DFT results

LiPd<sub>3</sub> (No. 221) (on the lattice of Pd3Sn) was studied in PET-OMAD-S (machine-learned potential), where its bulk modulus K equals 65 GPa.

Within WC, KAlO2 (Fd-3m) is found to have a bulk modulus K of 94 GPa.

Al<sub>5</sub>Ni<sub>2</sub>Rh<sub>5</sub>Ti<sub>2</sub> (No. 99) was studied in SevenNet-l3i5 (machine-learned potential), where its bulk modulus K equals 191 GPa.

B2 FeCo (No. 221) was studied in SevenNet-l3i5 (machine-learned potential), where its bulk modulus K equals 68 GPa. Experimentally, FeCo (Pm-3m) has a bulk modulus of 188 GPa (300 K).

TaW<sub>3</sub> (No. 10) was studied in EAM (force field), where its bulk modulus K equals 278 GPa.

AlZr<sub>3</sub>Hf<sub>2</sub> (No. 155) was studied in PET-OMat-S (machine-learned potential), where its bulk modulus K equals 92 GPa.

Al<sub>8</sub>Pd<sub>4</sub>Th (No. 139) was studied in PET-OMat-S (machine-learned potential), where its bulk modulus K equals 121 GPa.

Within PET-MAD-S 1.6+D3(BJ) (machine-learned potential), Ca<sub>4</sub>CBr<sub>4</sub> (No. 139) is found to have a bulk modulus K of 47 GPa.

Within rVV10, PtPdTe<sub>4</sub>O<sub>10</sub> (No. 2) is found to have a bulk modulus K of 46 GPa.

Within PBEsol, Cs₂ZnS₂O₆ (R-3m, No. 166) is found to have a bulk modulus K of 32 GPa.

NbNaOH<sub>3</sub> (No. 2) was studied in SevenNet-l3i5 (machine-learned potential) (remark: doubtful: it relaxed to a cell whose proportions differ from the given one's by over 8%), where its bulk modulus K equals 31 GPa.

ThRb<sub>2</sub>F<sub>6</sub> (No. 189) was studied in SevenNet-0 (machine-learned potential), where its bulk modulus K equals 41 GPa.

Within rev-vdW-DF2, cubic BAs is found to have a bulk modulus K of 130 GPa. Experimentally, it has a bulk modulus of 142 GPa (cubic, single crystal).

Zr6C5N (P-3m1) was studied in SevenNet-0 (machine-learned potential), where its bulk modulus K equals 236 GPa.

Te (No. 221) was studied in r2SCAN+D3(BJ), where its bulk modulus K equals 57 GPa. In experiments on Te (P3121), the bulk modulus is 23 GPa (measurement temperature between 1 and 300 K).

Within SevenNet-0 (machine-learned potential), TiNbSn<sub>2</sub>O<sub>6</sub> (No. 107) (remark: doubtful: it relaxed to a cell whose proportions differ from the given one's by over 8%) is found to have a bulk modulus K of 49 GPa.

HgCd<sub>4</sub>Se<sub>5</sub> (No. 186) was studied in MACE-MPA-0+D3(BJ) (machine-learned potential), where its bulk modulus K equals 44 GPa.

TiSiO<sub>4</sub> (No. 82) was studied in rigid-ion Morse (force field), where its bulk modulus K equals 109 GPa.

Within LDA, PbAg<sub>2</sub>GeO<sub>4</sub> (No. 164) is found to have a bulk modulus K of 108 GPa.

Within PBE+D3(BJ), PtS<sub>2</sub> (No. 164) is found to have a bulk modulus K of 61 GPa.

Within rev-vdW-DF2, rock-salt TiN (Fm-3m) is found to have a bulk modulus K of 288 GPa. When it is measured, the bulk modulus is 318 GPa (rock-salt).

Within PET-OMat-S+D3(BJ) (machine-learned potential), Al<sub>2</sub>PAs (No. 160) is found to have a bulk modulus K of 81 GPa.

Sn (No. 139) was studied in PBE, where its bulk modulus K equals 32 GPa. Experimentally, Sn (I41/amd) has a bulk modulus of 58.2 GPa (cast).

HgCd<sub>2</sub>MgSe<sub>4</sub> (No. 38) was studied in PBE, where its bulk modulus K equals 44 GPa.

Within PBE, VO<sub>2</sub> (No. 225) is found to have a bulk modulus K of 259 GPa. Measurements on VO2 (monoclinic M1, P21/c) find a bulk modulus of 213 GPa (300 K, high-pressure powder XRD).

Within MACE-MPA-0 (machine-learned potential), NiPtRb<sub>4</sub>H<sub>4</sub> (No. 123) is found to have a bulk modulus K of 14 GPa.

Within EAM (force field), Ni<sub>3</sub>PtCo<sub>3</sub>Fe (No. 115) is found to have a bulk modulus K of 179 GPa.

Within Stillinger-Weber (force field), Cd4STe3 (Pmm2) is found to have a bulk modulus K of 46 GPa.

Within PET-OMat-S (machine-learned potential), Cu<sub>2</sub>Ni (No. 225) is found to have a bulk modulus K of 118 GPa.

Within r2SCAN, Ga<sub>3</sub>As<sub>2</sub>Sb (No. 119) is found to have a bulk modulus K of 66 GPa.

Within PBEsol, In2GaP2Sb (P3m1) is found to have a bulk modulus K of 59 GPa.

Cd3H4O5 (P-3m1) was studied in rev-vdW-DF2, where its bulk modulus K equals 52 GPa.